Computed values

With HSE06, we obtain for CaTiPt2Al (I-4m2) a theoretical energy band gap of 0.00 eV.

With HSE06, we obtain for Zr2TiN3 (Immm) a theoretical energy band gap of 0.00 eV.

With PBEsol, we obtain for wurtzite BP (P63mc) (+1.6% uniaxial strain along [11-20]) an E_strained − E_unstrained of 3.563 meV/atom and a σ (uniaxial, tension positive) of 6.158 GPa.

With BEEF-vdW, we obtain for TaAu2 (P6/mmm) a cell volume per atom of 17.8 A^3/atom.

Calculations on VMo2CrO6 (R3) with HSE06 yield a mean density of states in a window of roughly ±0.2 eV centred on EF of 0.281 states/eV per atom.

With PBEsol, we obtain for TaW2Mo (F-43m) a compression modulus of 287 GPa.

Calculations on InSbS3 (Pnma) with r²SCAN yield a static εr of 23.6.

With PBEsol, we obtain for V2IrCu (P4/mmm) (remark: without LO-TO splitting) a highest phonon wavenumber at q = 0 (without LO–TO splitting) of 276 cm⁻¹.

With vdW-DF-C09, we obtain for Ba3Ti2O7 (I4/mmm) (remark: doubtful) a hole conductivity effective mass (directional harmonic mean) of 1.341 m₀.

Calculations on ordered Ga0.25In0.75As0.5P0.25Sb0.25 (Cm) with LDA yield an elastic-constant Debye temperature TD of 257.3 K.

Calculations on CuCdHgAs2O8 (P1) with LDA yield a net magnetic moment μ of 0.00 μB per atom.

Calculations on CsNdS2 (P63/mmc) (+3% biaxial strain in the (0001) plane, other dimensions held) with HSE06 yield a net magnetic moment μ of 0.75 μB per atom.

With r²SCAN, we obtain for In3P2N (P3m1) (remark: without LO-TO splitting) a highest phonon wavenumber at q = 0 (without LO–TO splitting) of 504 cm⁻¹.

With PBEsol, we obtain for trigonal BaSi2 (P = 6 GPa) a cell volume per atom of 22.4 A^3/atom. In the lab, BaSi2 (P-3m1) at ambient pressure shows a volume of 25.20 Å³/atom (diffraction).

Calculations on PdCuZn2 (P4/mmm) with PBEsol (remark: without LO-TO splitting) yield a highest phonon wavenumber at q = 0 (without LO–TO splitting) of 224 cm⁻¹.

Calculations on Sr2AuSb (Amm2) with PBEsol yield a heat of formation of -0.87 eV atom⁻¹.

With r²SCAN, we obtain for BeHgZn2Te4 (P-4m2) a heat of formation of -0.42 eV atom⁻¹.

With HSE06, we obtain for K2GaH5 (P4/mmm) a heat of formation of -0.13 eV atom⁻¹.

Calculations on Zn2Cd2STe3 (C2) with HSE06 yield a cell volume per atom of 29.4 A^3/atom.

With LDA, we obtain for ordered Cs0.5K0.5Cl0.5I0.5 (R3m) a cell volume per atom of 37.8 A^3/atom.

Calculations on Y2SbTe (R-3m) with optB88-vdW yield a cell volume per atom of 29.6 A^3/atom.

With PBEsol, we obtain for RuAgGaAl (F-43m) a cell volume per atom of 14.4 A^3/atom.

With MS-B86bl, we obtain for YScSe2 (P4/mmm) a mean density of states in a window of roughly ±0.2 eV centred on EF of 0.573 states/eV per atom and a Fermi velocity averaged over the Fermi surface of 6.651 10⁵ m/s.

With Stillinger-Weber (force field), we obtain for Cd2HgSeTe2 (Cm) a cell volume per atom of 31.7 A^3/atom.

With LDA, we obtain for CsKFeGeTe4 (I222) a maximum atom-resolved spin moment of 2.978 μB.

With rSCAN, we obtain for Mg4Te3O (P-43m) (remark: doubtful: it includes the strain energy of another functional's geometry) a heat of formation of -1.31 eV atom⁻¹.

With r²SCAN, we obtain for KLi2SeCl (I4mm) an electron band mass of 0.44 m₀.

Calculations on V2NiSi (P4/mmm) with HISS yield a mean density of states in a window of roughly ±0.2 eV centred on EF of 0.522 states/eV per atom and a Fermi velocity averaged over the Fermi surface of 4.904 10⁵ m/s.

With BEEF-vdW, we obtain for InGeGaSe3 (Fmm2) a cell volume per atom of 24.9 A^3/atom.

With AM05, we obtain for In2AlGaNSb3 (Pmm2) a theoretical energy band gap of 0.00 eV.

With HISS+SOC, we obtain for PtRhB2 (I-4m2) (at 4.5 GPa) a mean density of states in a window of roughly ±0.2 eV centred on EF of 0.292 states/eV per atom and a Fermi velocity averaged over the Fermi surface of 7.033 10⁵ m/s.

With AM05, we obtain for Nb3W (Pm-3n) a mean density of states in a window of roughly ±0.4 eV centred on EF of 1.208 states/eV per atom.